{"compound": "AgCNS", "space_group": "R3m", "system": "+0.5% uniaxial strain along [1-100]", "method": "MACE-MPA-0 (machine-learned potential)", "volume [Å³/atom]": 23.3, "observed": "unstrained AgCNS (C2/c): volume 17.71 Å³/atom (diffraction)"}
{"compound": "hexagonal HfTiCSb", "space_group": "P6̄m2, No. 187", "method": "DFT-HSE06", "formation energy [eV/atom]": -0.80}
{"compound": "monoclinic CsH₂N", "space_group": "Cm, No. 8", "system": "+2% biaxial strain parallel to (100)", "method": "DFT-r2SCAN", "remark": "without LO-TO splitting", "highest zone-center phonon [cm-1]": 3437}
{"compound": "TiZrGe", "space_group": "Ima2", "method": "DFT-r2SCAN", "resistivity at 300 K [μΩ cm]": 29.6}
{"compound": "NiAs-type niobium monosulfide", "space_group": "P6₃/mmc, No. 194", "system": "-3% biaxial strain parallel to (101̄0)", "method": "LAK", "density of states within about 0.2 eV of the Fermi level [states/eV per atom]": 0.633, "mean Fermi velocity [10⁵ m/s]": 5.449, "energy relative to the unstrained cell [meV/atom]": 27.59, "mean in-plane stress, positive in tension [GPa]": -8.971}
{"compound": "monoclinic Ba₂CaNbO₆", "space_group": "C2/m, No. 12", "system": "-3% [100] uniaxial strain", "method": "DFT-r2SCAN", "lattice constant a [Å]": 10.09, "lattice constant b [Å]": 6.027, "lattice constant c [Å]": 6.010, "density [g/cm³]": 5.514, "mean distance to the nearest neighbour [Å]": 2.161, "shortest distance from Nb to its first shell of neighbours [Å]": 1.976}
{"compound": "trigonal Mg₄SnSiO₈", "space_group": "P3m1, No. 156", "method": "PET-OMAD-S+D3(BJ) (machine-learned potential)", "lowest optical phonon at the zone centre (negative if imaginary) [cm⁻¹]": 87.39, "mean lattice thermal conductivity at 300 K [W/(m K)]": 3.078, "lattice thermal conductivity across the c axis at 300 K [W/(m K)]": 3.012, "lattice thermal conductivity along the c axis at 300 K [W/(m K)]": 3.209, "mean lattice thermal conductivity at 300 K with a single isotope of each element [W/(m K)]": 3.107}
{"compound": "tetragonal CdHgZn₂Se₄", "space_group": "P4̄2m, No. 111", "method": "GW (G0W0 from PBEsol)", "calculated smallest direct gap [eV]": 0.969}
{"compound": "tetragonal Si₂CGe", "space_group": "P4̄m2, No. 115", "system": "-1% [100] uniaxial strain", "method": "SCAN+rVV10", "density of states within about 0.2 eV of the Fermi level [states/eV per atom]": 0.052}
{"compound": "hexagonal NaCaLuH₆", "space_group": "P6̄, No. 174", "system": "-1% biaxial strain parallel to (0001)", "method": "r2SCAN+SOC", "energy relative to the unstrained cell [meV/atom]": 0.810, "mean in-plane stress, positive in tension [GPa]": -1.227}
{"compound": "Ni4N", "space_group": "Pm-3m", "system": "-2.4% biaxial strain in the (001) plane, other dimensions held", "method": "DFT-r2SCAN", "lowest optical phonon at the zone centre (negative if imaginary) [cm⁻¹]": 84.24}
{"compound": "rhombohedral MgCdO₂", "space_group": "R3m, No. 160", "system": "+1.2% biaxial strain parallel to (0001)", "method": "rVV10", "calculated smallest direct gap [eV]": 0.628}